Simulation summary

HfPdSb (space group P-62m), (0001) plane strained biaxially by +1%
functional: CHGNet 0.3.0 (machine-learned potential)
atomic volume: 19.6 Å^3/atom

MgLa2Zn3 (space group P4/mmm)
functional: DFT-PBEsol
ΔE_f: -0.20 eV atom⁻¹

Ga6AlAsSb6 (space group Imm2)
functional: DFT-PBEsol
atomic volume: 27.7 Å^3/atom

Hf2Mn (space group C2/m)
functional: PET-OMat-S (machine-learned potential)
Hill shear modulus: 41.72 GPa
E_Hill: 112.4 GPa
polycrystalline Poisson's ratio ν (Hill average): 0.347
polycrystalline longitudinal sound velocity: 3.772 km/s
aggregate shear-wave velocity V_S: 1.827 km/s
Debye temperature (elastic): 232.2 K

Mg2Pt9Ir (space group P4/mmm)
functional: PET-OMat-S (machine-learned potential)
bulk modulus: 202 GPa

Fe6Co (space group R-3m)
functional: MACE-MPA-0 (machine-learned potential)
atomic volume: 11.8 Å^3/atom

distrontium stannate (space group P4_2/ncm), ε_[001] = +1%, uniaxial
functional: PBEsol0
calculated E_g: 5.21 eV
observed: unstrained Sr2SnO4 (Cmce): optical gap = 4.6 eV (roughly, at an unstated temperature, by optical absorption)

NaWF6 (space group Fm-3m)
functional: PET-OMat-S (machine-learned potential)
remark: without LO-TO splitting
highest-frequency Γ mode without LO–TO splitting: 647 cm⁻¹

PuGe2 (space group C2/c)
functional: optB86b-vdW+SOC
calculated E_g: 0.00 eV

SbB2NAs2 (space group Imm2)
functional: GAM
atomic volume: 16.3 Å^3/atom

C8H6O4 (space group P-1), at 1 gigapascals
functional: rVV10
atomic volume: 8.8 Å^3/atom
observed: C8H6O4 (P-1) at ambient pressure: volume = 9.85 Å³/atom (298 K, diffraction)

NbRu4Al3 (space group P4/mmm)
functional: HISS
calculated E_g: 0.00 eV

WRu8 (space group I4/mmm)
functional: DFT-PBEsol
bulk modulus: 339 GPa

TaWCo3Cu (space group R3m)
functional: DFT-PBEsol
atomic volume: 12.1 Å^3/atom

MgYRh2Ga2 (space group P-3m1)
functional: DFT (LDA)
atomic volume: 16.7 Å^3/atom

C14H14N4O6 (space group P-1)
functional: rVV10
ΔE_f: -0.44 eV atom⁻¹

CrPd3 (space group I4/mmm), at 2.5 GPa
functional: TM
net spin moment: 0.74 μ_B/atom

sodium tetrathioarsenate (space group I-43m)
functional: MN12-SX
calculated minimum direct band gap: 2.991 eV
hole effective mass (harmonic mean over directions): 1.056 mₑ

antimony sesquioxide (space group P2_1/m), at 2 gigapascals
functional: r2SCAN+D3(BJ)
atomic volume: 16.2 Å^3/atom
observed: Sb2O3 (Fd-3m) at ambient pressure: volume = 17.34 Å³/atom (diffraction)

AgCu2BiF8 (space group I-4), ε_[110] = -2.4%, uniaxial
functional: DFT-PBEsol
atomic volume: 13.2 Å^3/atom

HfZr2TiN4 (space group Pmm2)
functional: DFT-r2SCAN
mass density: 8.489 g/cm³
average nearest-neighbor distance: 2.216 Å

Co2Pt2Ni3 (space group C2/m), +1.6% uniaxial strain along [010]
functional: DFT-HSE06
remark: doubtful: it relaxed to a cell whose proportions differ from the given one's by over 8%
atomic volume: 13.1 Å^3/atom

Au2InSn (space group Pm), Pm site ordering, fraction of unlike pairs = 0%
functional: DFT-PBEsol
calculated E_g: 0.00 eV

Mg3Hg3Se4Te2 (space group P3m1)
functional: DFT-PBEsol
atomic volume: 29.6 Å^3/atom

Ag3PtCu2Al10 (space group Amm2)
functional: EAM (force field)
atomic volume: 15.9 Å^3/atom

Be2ZnHg5S8 (space group C2)
functional: DFT-PBEsol
atomic volume: 21.2 Å^3/atom

C14H4S12 (space group P-1), +2.4% biaxial strain in the (010) plane
functional: PET-OMat-S+D3(BJ) (machine-learned potential)
strain-induced change in total energy: 1.058 meV atom⁻¹
half-trace of the in-plane stress tensor (compression negative): 0.454 GPa

CaTeO4 (space group I41/a)
functional: DFT-r2SCAN
atomic volume: 13.2 Å^3/atom
observed: CaTeO4 (Pna21): volume = 16.87 Å³/atom (293 K, diffraction)

NaCoCl3 (space group Cmc2_1)
functional: r2SCAN+D3(BJ)
mass density: 2.624 g/cm³
average nearest-neighbor distance: 2.333 Å
unit cell dimension a: 3.810 Å
unit-cell parameter b: 19.61 Å
lattice parameter c: 6.378 Å
average distance from the Na site to its 5 nearest neighbors: 2.718 Å

PdNiSn (space group P4/nmm)
functional: DFT (LDA)
remark: doubtful: it includes the strain energy of another functional's geometry
ΔE_f: -0.35 eV atom⁻¹

YCu (space group Cmcm)
functional: DFT-PBEsol
unit cell dimension a: 3.687 Å
unit-cell parameter b: 10.17 Å
lattice parameter c: 4.426 Å
mass density: 6.101 g/cm³
average nearest-neighbor distance: 2.728 Å

La2STeH2 (space group P-3m1)
functional: PET-MAD-S 1.6+D3(BJ) (machine-learned potential)
elastic constant C44: 45.61 GPa
polycrystalline Poisson's ratio ν (Hill average): 0.246
polycrystalline longitudinal sound velocity: 4.664 km/s
aggregate shear-wave velocity V_S: 2.708 km/s
Debye temperature (elastic): 328.3 K